Calculated properties

CrMnS2Cl (Pnma, no. 62) / r²SCAN / volume: 19 Å3/atom
RbPbCl3 (rubidium lead trichloride) (R-3, no. 148) / r2SCAN+rVV10 / volume: 35 Å3/atom
FeHfB2O6 (P-1, no. 2) / GGA-PBE / volume: 10 Å3/atom
AgClF (Cmmm, no. 65) / r²SCAN / volume: 19 Å3/atom
FeMn2O4 (C2/c, no. 15) / r²SCAN / volume: 11 Å3/atom
SrCo2As2 (I4/mmm) / r²SCAN / volume: 18 Å3/atom
Sn4Ni3CsGe (P6/mmm, no. 191) / r²SCAN / volume: 25 Å3/atom
TlNi2Se2 (I4/mmm), no spin / r²SCAN / volume: 20 Å3/atom; vs observed: TlNi2Se2 (I4/mmm): volume = 20.28 Å³/atom (diffraction)
Cs2N3Br (I4/mmm, no. 139) / r2SCAN+rVV10 / volume: 27 Å3/atom
Tl2PrAg3Te4 (Pnma) / r2SCAN+rVV10 / volume: 29 Å3/atom
GaFeGe (P4/nmm, no. 129) / r2SCAN+rVV10 / volume: 15 Å3/atom
AuAgCs2Cl6 (C2/m, no. 12) / r2SCAN+rVV10 / volume: 29 Å3/atom; vs observed: AuAgCs2Cl6 (Fm-3m): volume = 28.53 Å³/atom (diffraction)